## Ag$_2$GaSr [R$\bar{3}$m]
DFT (PBE) results
cell volume per atom: 25.1 Å³/atom

## Cu2ZnSiS4 [Pmn21], -1.2% biaxial strain in the (001) plane
DFT (PBEsol) results
cell volume per atom: 17.4 Å³/atom
lab value: unstrained Cu2ZnSiS4 (Pmn21): volume = 18.26 Å³/atom (296 K, diffraction)

## CuNb [Cmcm]
AM05 results
cell volume per atom: 14.4 Å³/atom

## ordered Ti$_{0.5}$Zr$_{0.5}$O$_2$ [R$\bar{3}$m]
DFT (PBEsol) results
cell volume per atom: 10.0 Å³/atom